First-principles data

monoclinic Li₂TaNbO₆ [C2/c] was studied in HSE06@PBE, where its theoretical band gap equals 5.76 eV.
Within r2SCAN, orthorhombic ordered Ta₀.₅Nb₀.₅O₂ [Pmmm] (+1% uniaxial strain along [010], other dimensions held) is found to have a mean distance to the nearest neighbour of 2.014 Å, a shortest distance from Nb to its first shell of neighbours of 2.014 Å and a longest distance from Nb to its first shell of neighbours of 2.098 Å.
Within WC, trigonal Ru₅Co [P3̄m1] is found to have a density of states within about 0.4 eV of the Fermi level of 0.952 states/eV per atom, a spin polarisation near the Fermi level of -4.03 % and a largest spin moment on one atom of 1.119 μB.
Within PET-MAD-S 1.6+D3(BJ) (machine-learned potential), Hf2ZrS2Se4 [Cm] is found to have a lowest optical phonon at the zone centre (negative if imaginary) of 52.84 cm⁻¹.
cubic perovskite cesium calcium bromide [Pm3̄m] was studied in PBE, where its Poisson's ratio (Hill average) equals 0.270, its longitudinal speed of sound in a polycrystal equals 3.077 km/s, its transverse speed of sound in a polycrystal equals 1.728 km/s and its elastic Debye temperature equals 169.5 K.
hcp Sc [P63/mmc] was studied in r2SCAN, where its volume equals 25.0 Å³/atom. When it is measured, the volume is 24.97 Å³/atom (diffraction).
Within PBEsol, tetragonal zirconia [I4/m] is found to have a volume of 14.2 Å³/atom. In the lab, ZrO2 (P21/c) shows a volume of 11.74 Å³/atom (diffraction).
SiSn [P3m1] was studied in PBE, where its lowest optical phonon at the zone centre (negative if imaginary) equals 47.41 cm⁻¹.
Ga5P2As2Sb [Cm] was studied in PET-OMAD-S+D3(BJ) (machine-learned potential), where its lowest optical phonon at the zone centre (negative if imaginary) equals 53.63 cm⁻¹.
monoclinic iron phosphorus trisulfide [C2/m] was studied in vdW-DF-C09 (remark: not the ground state), where its net moment equals 0.00 μB/atom.
tetragonal Cs₂PbSnCl₆ [P4/m] (-3% uniaxial strain along [110], other dimensions held) was studied in PBEsol, where its mean electron mass equals 0.22 m_e.
Within RPBE, Cd6HgTe7 [R3m] is found to have a mean electron mass of 0.04 m_e.